First-principles data

## Ga5Al3Te8 [P3m1]
PET-OMat-S+D3(BJ) (machine-learned potential) results
G_VRH: 15.90 GPa
modulus of elasticity (Hill average): 37.81 GPa
elastic stiffness constant C11: 66.25 GPa
elastic stiffness constant C12: 16.63 GPa
elastic stiffness constant C13: 4.51 GPa
elastic stiffness constant C33: 24.31 GPa

## Hg3S2Te [P3m1]
DFT-PBE results
enthalpy of formation: -0.12 eV atom⁻¹

## MnPd [P-6m2]
TPSS results
remark: not the ground state; doubtful: it includes the strain energy of another functional's geometry
ΔE relative to the CsCl-type structure: 196.3 meV/atom

## O8ScTa2Y [P2], +1.5% uniaxial strain parallel to [100]
DFT (LDA) results
calculated direct gap E_g,dir: 4.165 eV

## AuCu3-type ScIn3 [Pm-3m], -1.2% uniaxial strain along [111]
PET-OMat-S (machine-learned potential) results
cell volume per atom: 23.4 Å^3/atom
experiment: unstrained ScIn3 (Pm-3m): volume = 22.18 Å³/atom (diffraction)

## ordered PdSi0.25Ge0.75 [Pm]
MACE-MPA-0 (machine-learned potential) results
remark: without LO-TO splitting
maximum zone-center phonon frequency (no LO-TO splitting): 290 cm^-1

## Bi2Te3 [R-3m]
PBE+D3(BJ) results
G_VRH: 23.50 GPa
modulus of elasticity (Hill average): 58.54 GPa
elastic stiffness constant C11: 75.14 GPa
elastic stiffness constant C12: 18.23 GPa
elastic stiffness constant C13: 27.66 GPa
experiment: shear modulus = 18 GPa (polycrystal, 300 K, resonant ultrasound), Young's modulus = 32.4 GPa (single crystal, bulk, nanoindentation), C11 = 68.5 GPa (280 K, ultrasound), C12 = 21.8 GPa (280 K, ultrasound), C13 = 27.04 GPa (single crystal, 300 K)

## Ga4PAsSb2 [Cm], -0.8% biaxial strain in the (001) plane
PW91 results
calculated VBM–CBM gap: 0.00 eV

## ordered Ga0.5Al0.5As [P-4m2], at the lattice parameters of GaAlP2
GW (G₀W₀@PBE) results
calculated direct gap E_g,dir: 1.823 eV

## rhombohedral MoS2, +1% equibiaxial strain in (0001)
PBE+D3(BJ) results
minimum optical phonon frequency ω_min at the Γ point (imaginary modes negative): 283.7 cm^-1
average electronic part of the relative permittivity: 13.29
isotropically averaged refractive index n(λ → ∞): 3.646
experiment: unstrained MoS2 (3-layer polytype, R3m): refractive index = 4.6 (at 760 nm, in the basal plane, s-SNOM imaging of waveguide modes); unstrained MoS2 (P63/mmc): electronic permittivity = 6.2 (single crystal, along c, oscillator fit to polarized infrared reflectance)

## CLi6Se [P-6m2]
DFT-PBE results
remark: without LO-TO splitting
maximum zone-center phonon frequency (no LO-TO splitting): 532 cm^-1

## cubic BaO3Zr [Pm-3m], +2.25% uniaxial strain parallel to [001]
rigid-ion Morse (force field) results
cell volume per atom: 15.0 Å^3/atom
experiment: unstrained BaO3Zr (Pm-3m): volume = 14.73 Å³/atom (diffraction)

## PtSe6SnZr [R3], under biaxial strain of +1.6% in the (0001) plane, other dimensions fixed
rev-vdW-DF2 results
strain-induced change in total energy: 4.190 meV/atom
average in-plane stress (σ_xx + σ_yy)/2 (tensile > 0): 1.696 GPa

## Fe3Ge4RuTm2 [P-4m2]
DFT-PBE results
lattice parameter a: 4.008 Å
unit cell dimension c: 10.18 Å

## Al2As3GaInSb [P1]
vdW-DF-cx results
calculated direct gap E_g,dir: 0.448 eV

## 2H-CSi [P63mc], +1% equibiaxial strain in (0001)
DFT-PBE results
strain-induced change in total energy: 3.582 meV/atom
average in-plane stress (σ_xx + σ_yy)/2 (tensile > 0): 5.609 GPa

## ordered Ga1.5Al0.5O3 [Cm], pressurized to 4 GPa
DFT-PBE results
lattice parameter a: 12.24 Å
b-axis length: 3.036 Å
unit cell dimension c: 5.788 Å
crystallographic density D_x: 5.271 g cm⁻³
nearest-neighbor distance averaged over all atoms: 1.842 Å
d_min(Al–first shell): 1.781 Å

## body-centered cubic Ta
DFT-PBE results
average DOS within approximately ±0.2 eV of the Fermi level: 1.355 states/eV per atom
⟨v_F⟩: 5.841 10⁵ m/s
unscreened plasma energy averaged over polarisation directions: 8.685 eV
mean ρ_0 × λ over crystal directions: 4.303 10⁻¹⁶ Ω m²
experiment: plasma energy = 7.2 eV (295 K, Drude fit)

## CrHfN2 [P4/mmm]
DFT-PBE results
elastic stiffness constant C12: 145.6 GPa
elastic stiffness constant C13: 96.94 GPa
elastic stiffness constant C33: 538.4 GPa
elastic stiffness constant C44: 124.0 GPa
highest spin magnetic moment among all atomic sites: 2.741 Bohr magnetons
VRH Poisson's ratio: 0.227

## CuSn4 [Ccce], +2% biaxial strain in the (001) plane
DFT (LDA) results
remark: doubtful
average DOS within approximately ±0.2 eV of the Fermi level: 0.410 states/eV per atom

## LaIr2 [Fd-3m], -4.5% biaxial strain in the (001) plane
WC results
average DOS within approximately ±0.2 eV of the Fermi level: 0.618 states/eV per atom

## Mo3Co [P4/mmm]
LDA (VWN) results
average DOS within approximately ±0.2 eV of the Fermi level: 1.278 states/eV per atom
⟨v_F⟩: 3.240 10⁵ m/s
spin polarization near the Fermi level: -16.99 %
highest spin magnetic moment among all atomic sites: 1.212 Bohr magnetons

## TiLaO3 [R-3]
PET-OMat-S (machine-learned potential) results
cell volume per atom: 13.8 Å^3/atom
experiment: TiLaO3 (Pm-3m): volume = 12.05 Å³/atom (diffraction)

## Na2Ag2SeTe [P4mm]
PET-MAD-S 1.6 (machine-learned potential) results
G_VRH: 14.62 GPa
modulus of elasticity (Hill average): 38.46 GPa
elastic stiffness constant C11: 63.74 GPa
elastic stiffness constant C12: 13.31 GPa
elastic stiffness constant C13: 25.74 GPa
elastic stiffness constant C33: 55.86 GPa